Computed values

formula, symmetry, case, experiment, functional, remark, result
yttrium palladium arsenide Y₃Pd₄As₄, Immm, -, -, HISS, -, calculated bandgap energy 0.00 eV
Ba-Sc-Bi compound Ba₃Sc₂Bi₄, C2/m, under biaxial strain of +1.5% in the (100) plane, -, r2SCANh, -, calculated bandgap energy 1.01 eV
Zr2Ir2InAl, P-6m2, -, -, DFT (PBEsol), -, formation energy from the elements -0.64 eV/atom
γ-CsPbI₃, -, under biaxial strain of +0.75% in the (001) plane, "unstrained CsPbI3 (Pnma): volume = 44.51 Å³/atom (295 K, diffraction)", SevenNet-0 (machine-learned potential), -, atomic volume 49.9 Å3/atom
MoSi2-type HfPd₂, -, -, -, r2SCAN+SOC, -, mean density of states in a window of roughly ±0.2 eV centred on E_F 0.568 states/eV per atom
Cr-Al compound Cr₄Al₃, I4/mmm, under biaxial strain of -0.8% in the (001) plane, -, r2SCAN meta-GGA, doubtful, magnetic moment 0.16 Bohr magnetons per atom
Hf₂Zr₂CN₃, P3m1, -, -, WC, doubtful: it includes the strain energy of another functional's geometry, formation energy from the elements -1.60 eV/atom
Cd₄HgTe₂Se₃, Cm, -, -, BLYP+D3, doubtful: it includes the strain energy of another functional's geometry, formation energy from the elements -0.49 eV/atom
Ta2W5, R-3m, -, -, PET-MAD-S 1.6 (machine-learned potential), -, C44 97.67 GPa; Voigt-Reuss-Hill Poisson ratio ν_VRH 0.290; longitudinal sound velocity v_l (polycrystalline) 4.276 km/s; polycrystalline transverse sound velocity 2.325 km/s; Debye characteristic temperature from elastic data 303.7 K
C₉H₉ClO₃, P2₁, at 1 gigapascals, "C9H9ClO3 (P21) at ambient pressure: volume = 10.29 Å³/atom (122 K, diffraction)", rVV10, -, atomic volume 9.3 Å3/atom
SnSi5, C222, -, -, mBEEF, -, electron effective mass m* 0.31 m0
Ta-Mn-Ni compound Ta₅Mn₄Ni, P4/mmm, -, -, DFT (PBEsol), -, polycrystalline shear modulus in the Voigt-Reuss-Hill approximation 87.77 GPa; Hill-averaged Young's modulus 235.8 GPa; C11 425.6 GPa; C12 147.1 GPa; C13 188.5 GPa; C33 359.2 GPa